{"compound": "Sn2HfGeSi2N8", "space_group": "Cm", "method": "HSE06@PBE", "calculated energy band gap [eV]": 2.20}
{"compound": "Zr2TiO6", "space_group": "P-3m1", "method": "DFT (LDA)", "calculated energy band gap [eV]": 1.94}
{"compound": "Bi2FeAlO6", "space_group": "R3", "system": "[0001] axis strained uniaxially by +3%", "method": "LDA+U", "calculated energy band gap [eV]": 1.79}
{"compound": "MoWO6", "space_group": "P4/mmm", "system": "(001) in-plane biaxial strain of +1.5%, no out-of-plane cell relaxation", "method": "HSE06@PBE", "calculated energy band gap [eV]": 1.70}
{"compound": "TaVN2", "space_group": "P3m1", "system": "(0001) plane strained biaxially by -3%", "method": "DFT (LDA)", "calculated energy band gap [eV]": 0.00}
{"compound": "Al2NP", "space_group": "R3m", "system": "[0001] axis strained uniaxially by -2.25%", "method": "DFT-PBE", "calculated energy band gap [eV]": 0.00}
{"compound": "SnSiGe", "space_group": "Cm", "system": "(100) in-plane biaxial strain of +1.6%, no out-of-plane cell relaxation", "method": "DFT-HSE06", "calculated energy band gap [eV]": 0.37}
{"compound": "ScGaAl2N4", "space_group": "P4mm", "method": "GW (G₀W₀@PBE)", "calculated energy band gap [eV]": 1.96}
{"compound": "HgCdSTe", "space_group": "R3m", "method": "rSCAN", "calculated energy band gap [eV]": 0.00}
{"compound": "titanium arsenide", "space_group": "P63/mmc", "system": "[1-100] axis strained uniaxially by -0.5%", "method": "DFT-PBE", "calculated energy band gap [eV]": 0.00}
{"compound": "Cd4SSe2Te", "space_group": "P3m1", "method": "DFT-HSE06", "calculated energy band gap [eV]": 0.63}
{"compound": "SnSi2O6", "space_group": "C2", "method": "DFT-PBE", "calculated energy band gap [eV]": 3.30}
{"compound": "Hf4CdAlC2", "space_group": "P-6m2", "method": "DFT-PBEsol", "calculated energy band gap [eV]": 0.00}
{"compound": "lanthanum scandate", "space_group": "P3m1", "system": "pressure: 1.5 GPa", "method": "SCAN", "calculated energy band gap [eV]": 4.00, "expt.": "LaScO3 (Pnma) at ambient pressure: band gap 6.0 eV (onset of optical conductivity)"}
{"compound": "YScIn2N4", "space_group": "Cm", "system": "+1% biaxial strain in the (100) plane", "method": "DFT (LDA)", "calculated energy band gap [eV]": 1.20}
{"compound": "AlGa3Sb4", "space_group": "P3m1", "system": "pressure: 4 GPa", "method": "r²SCAN0", "calculated energy band gap [eV]": 1.82}